Computed values

Within PET-MAD-S 1.6 (machine-learned potential), HfAgF6 (space group Fm-3m) is found to have an average volume per atom of 18.5 Å^3/atom.
AuAl2S3I (space group Cm) was studied in PBEsol, where its average volume per atom equals 23.4 Å^3/atom.
Within LDA, Co8Ga4Mn3Ti (space group Pm-3m) is found to have a net magnetic moment μ of 0.82 μB per atom.
Within rVV10, C10H10Au2Cl2N2S2 (space group P-1) is found to have an enthalpy of formation of -0.11 eV per atom.
Within r2SCAN+D3(BJ), C2H6Cl5SeTa (space group Cmc21) is found to have an a-axis lattice constant of 8.037 Å, a length of lattice vector b of 11.89 Å, a length of lattice vector c of 10.79 Å, a crystallographic density Dx of 3.008 g/cc, a mean nearest-neighbour distance of 1.636 Å and a minimum distance from H to its nearest neighbors of 1.085 Å.
Within PET-OMat-S+D3(BJ) (machine-learned potential), C5H8F4N2O (space group C2/c) is found to have an average volume per atom of 9.2 Å^3/atom. Measurements on C5H8F4N2O (C2/c) find a volume of 9.04 Å³/atom (93 K, diffraction).
CsCl-type CuPd was studied in r2SCAN, where its K0 equals 173 GPa.
Within HSE06, Au6HfPd (space group C2/m) (C2/m ordering, 83% unlike pairs) (remark: doubtful: it includes the strain energy of another functional's geometry) is found to have an enthalpy of formation of -0.26 eV per atom.
FeNi2PtSi5 (space group Imm2) was studied in LDA (remark: doubtful: it includes the strain energy of another functional's geometry), where its enthalpy of formation equals -0.41 eV per atom.
GeHfNb2Si2Ti3 (space group Amm2) was studied in LDA (remark: doubtful: it includes the strain energy of another functional's geometry), where its enthalpy of formation equals -0.72 eV per atom.
Cd2HgMg3Te6 (space group Cm) (+1.5% uniaxial strain parallel to [100]) was studied in vdW-DF2, where its hole effective mass (harmonic mean over directions) equals 0.245 mₑ.
Co2TaW (space group P21/m) was studied in mTASK, where its density of states within about 0.2 eV of the Fermi energy equals 0.708 states/eV per atom.
Within SOGGA, Co3Pt8 (space group C2/m) (remark: doubtful: it includes the strain energy of another functional's geometry) is found to have an enthalpy of formation of -0.05 eV per atom.
Within PBEsol, In6MgSc (space group P4/mmm) is found to have an enthalpy of formation of -0.19 eV per atom.
CaCrO2 (space group P4/mmm) was studied in LDA (remark: not the ground state), where its density of states within about 0.2 eV of the Fermi energy equals 0.776 states/eV per atom, its mean Fermi speed equals 2.184 10⁵ m/s and its largest atomic spin magnetic moment equals 2.409 Bohr magnetons.
CuNd2O4 (space group I4/mmm) was studied in PBEsol+DMFT, where its highest long-lived on-site d-electron moment in the paramagnetic (PM) phase equals 0.175 Bohr magnetons, its largest instantaneous d-shell magnetic moment equals 0.764 Bohr magnetons and its quasiparticle mass enhancement 1/Z equals 1.688.